DFT results

Crystal & Symmetry & System & measured & Method & Result \\
\hline
HfNbCN & P-6m2 & - & - & DFT (PBEsol) & density of states N(E) averaged over approximately EF ± 0.2 eV 0.166 states/eV per atom; G_Hill 165.8 GPa; aggregate Young's modulus Y (VRH) 417.4 GPa; single-crystal elastic constant C11 542.4 GPa; single-crystal elastic constant C12 169.5 GPa; single-crystal elastic constant C13 146.4 GPa \\
Ti3Al & No. 139 & - & Ti3Al (P63/mmc): shear modulus 59 GPa, Young's modulus 145 GPa (polycrystal, 298 K, stoichiometric binary), Poisson's ratio 0.31 (polycrystal, 298 K) & DFT (r2SCAN) & density of states N(E) averaged over approximately EF ± 0.2 eV 0.949 states/eV per atom; average Fermi velocity 2.304 10⁵ m/s; G_Hill 71.97 GPa; aggregate Young's modulus Y (VRH) 179.6 GPa; ΔE relative to P63/mmc 32.49 meV per atom; Voigt-Reuss-Hill Poisson ratio ν_VRH 0.248 \\
Ni2Ga2Al & No. 164 & (0001)-plane biaxial strain: +1% & - & DFT (PBEsol) & density of states N(E) averaged over approximately EF ± 0.2 eV 0.275 states/eV per atom; direction-averaged in-plane stress σip (positive for tension) 2.991 GPa \\
Y3IrZn2 & No. 123 & - & - & r²SCAN+D3(BJ)-ATM & density of states N(E) averaged over approximately EF ± 0.2 eV 0.610 states/eV per atom \\
NiZn2 & No. 164 & - & - & DFT (r2SCAN) & density of states N(E) averaged over approximately EF ± 0.2 eV 0.583 states/eV per atom; average Fermi velocity 5.066 10⁵ m/s \\
YTi2Rh3 & P4/mmm & - & - & DFT (r2SCAN) & density of states N(E) averaged over approximately EF ± 0.2 eV 0.649 states/eV per atom \\
La4Mg3Ga & No. 166 & at p = 3 GPa & - & DFT-LDA & density of states N(E) averaged over approximately EF ± 0.2 eV 0.875 states/eV per atom \\
rock-salt TaC & Fm-3m & +3% uniaxial strain along [111] & - & DFT (PBEsol) & density of states N(E) averaged over approximately EF ± 0.2 eV 0.315 states/eV per atom; average Fermi velocity 9.401 10⁵ m/s; uniaxial tensile stress (negative in compression) 13.28 GPa \\